Calculated properties

## HfTiNbN3 (I4mm)
PET-MAD-S 1.6 (machine-learned potential) results
modulus of rigidity (Hill average): 127.7 GPa
Young's modulus (Voigt–Reuss–Hill average): 324.2 GPa
elastic constant C11: 430.2 GPa
elastic constant C12: 223.5 GPa
elastic constant C13: 98.65 GPa
elastic constant C33: 424.4 GPa

## AlBNP (R3m), +3% shear strain between [1-100] and [0001]
PBE+D3(BJ) results
modulus of rigidity (Hill average): 119.9 GPa
Young's modulus (Voigt–Reuss–Hill average): 291.8 GPa
ΔE vs. the undeformed cell: 2.638 meV atom⁻¹
tangential stress: 2.450 GPa
Poisson's ratio (Hill): 0.217

## LaNbS4 (C2/c)
DFT-r2SCAN results
hole effective mass (harmonic mean over directions): 0.501 mₑ

## CsCl-type MgLa
DFT (LDA) results
mean atomic volume: 28.8 A^3/atom
experiment: volume 31.17 Å³/atom (diffraction)

## NbC (P-6m2), on the lattice of NbN
DFT-PBEsol results
theoretical energy gap: 0.00 eV
experiment: unstrained NbC (phase not stated): band gap 0 eV (a metal, no gap)

## TaSi3C4 (P3m1)
DFT-PBE results
mean atomic volume: 11.6 A^3/atom

## MoP (P-6m2), -0.5% uniaxial strain along [11-20]
DFT-PBEsol results
electron-phonon resistivity at 300 K: 10.1 μΩ-cm

## antifluorite lithium telluride (Fm-3m)
DFT-PBEsol results
mean atomic volume: 22.3 A^3/atom
experiment: volume 22.93 Å³/atom (diffraction)